Calculated properties

According to r2SCAN, ScZr3In4 (space group P4/mmm, No. 123) has a magnetic moment of 0.07 μB per atom. At the r2SCAN level, WRuPd (space group Cmcm, No. 63) shows a principal EFG component V_zz at the W site of -9.93 ×10²¹ V/m², an asymmetry parameter of the electric field gradient at W of 0.93, a principal EFG component V_zz at the Ru site of -2.75 ×10²¹ V/m², an asymmetry parameter of the electric field gradient at Ru of 0.89, a magnitude of the Ru quadrupole coupling constant of 30.6 MHz and a frequency of the uppermost Ru NQR line of 8.24 MHz. At the r2SCAN level, TiNi4Ga (space group C2/m, No. 12) shows a Ti 3d orbital occupancy per atom of 3.0, a titanium 3d band centre (filled states only, Fermi level at zero) of -2.55 eV, a Ni 3d orbital occupancy per atom of 8.9, a nickel 3d band centre (filled states only, Fermi level at zero) of -2.00 eV, a Ga 4s orbital occupancy per atom of 1.3 and a gallium 4s band centre (filled states only, Fermi level at zero) of -7.67 eV. At the r2SCAN level, Ba3SrSb2O9 (space group P-3m1, No. 164) shows an atomic volume of 15.3 A^3/atom. When Ba3SrSb2O9 (P-1) is measured, the volume is 16.27 Å³/atom (298 K, diffraction). At the r2SCAN level, Ni2Au2Zn3 (space group C2/m) shows an imaginary part of the interband dielectric function at 0.5 eV of 62, an imaginary part of the interband dielectric function at 0.75 eV of 34, an imaginary part of the interband dielectric function at 1 eV of 32, an imaginary part of the interband dielectric function at 1.25 eV of 21, an imaginary part of the interband dielectric function at 1.5 eV of 18 and an imaginary part of the interband dielectric function at 2 eV of 15. At the r2SCAN level, La2Pt4AuSn3 (space group P-4m2, No. 115) shows a La 5d projected DOS at the Fermi level (states/eV per La atom) of 0.68, a La 4f projected DOS at the Fermi level (states/eV per La atom) of 0.083, a Pt 5d projected DOS at the Fermi level (states/eV per Pt atom) of 0.29, an Au 5d projected DOS at the Fermi level (states/eV per Au atom) of 0.12, a Sn 5s projected DOS at the Fermi level (states/eV per Sn atom) of 0.036 and a Sn 5p projected DOS at the Fermi level (states/eV per Sn atom) of 0.48. According to r2SCAN, VMnRu2 (space group P4/mmm, No. 123) has a largest on-site spin moment (sphere-integrated) of 3.76 μ_B. At the r2SCAN level, Ti3Co4Sn (space group P4/mmm, No. 123) shows a saturation magnetization of 0.42 T and an electron spin polarisation at ε_F of 92 %. According to r2SCAN, ZrPd2Zn2 (space group C2/m, No. 12) (remark: metallic, and in good metals electrons carry most of the heat) has a bulk modulus divided by modulus of rigidity of 4.74, a longitudinal wave speed c_L of 4.46 km/s, a S-wave velocity V_S of 1.81 km/s, an average acoustic velocity of 2.05 km/s, a Debye temperature of 244 K and a minimum lattice thermal conductivity of 0.72 W m⁻¹ K⁻¹. At the r2SCAN level, Y5Ru4Pd (space group P4/mmm) shows a product of resistivity and electron mean free path along the least favourable axis of 15.0 ×10⁻¹⁶ Ω m². At the r2SCAN level, Mn3RuN (space group Pmmm, No. 47) shows a largest on-site spin moment (sphere-integrated) of 3.06 μ_B. At the r2SCAN level, Au3Sn2Sb (space group C2/c, No. 15) shows an atomic volume of 25.3 A^3/atom. According to r2SCAN+rVV10, Rb3Na3CaBr8 (space group R-3m, No. 166) has an in-plane electron effective mass m*_ab of 0.39 m_0 and an electron mass parallel to the c-axis of 0.37 m_0. According to r2SCAN, Ti3RhIr2Ga3 (space group P-62m, No. 189) has a principal EFG component V_zz at the Ga site of 8.18 ×10²¹ V/m², an asymmetry parameter of the electric field gradient at Ga of 0.04, a magnitude of the Ga quadrupole coupling constant of 33.8 MHz and a frequency of the uppermost Ga NQR line of 16.9 MHz. At the r2SCAN level, Hf2Ni2Cu (space group P4/mbm) shows a first-neighbor distance r(Ni–Ni) of 2.44 Å, a first-neighbor distance r(Hf–Ni) of 2.52 Å and a first-neighbor distance r(Ni–Cu) of 2.70 Å. According to r2SCAN, Zr2IrAl3 (space group R-3m) has an unscreened free-carrier plasma energy ħω_p of 3.90 eV, a minimum principal-axis bare plasma energy ħω_p,min of 3.60 eV, a lowest-energy plasmon of 18.04 eV, a −Re(ε)/Im(ε) at a wavelength of 633 nm of 0.20, an absorptance averaged over the solar spectrum in the opaque limit of 41 % and a light transmittance τ_v of a 10 nm layer of 24 %.